Computed values

rock-salt CZr, +3% uniaxial strain along [110] by r²SCAN → atomic volume 13 Å³ per atom; vs observed: unstrained CZr (Fm-3m): volume 12.98 Å³/atom (298 K, diffraction)
c-BP, +1.5% biaxial strain in the (110) plane, other dimensions held by GFN1-xTB (tight binding) → me* 0.53 m_0; vs observed: unstrained BP (zincblende, F-43m): electron mass 0.67 m_e (300 K)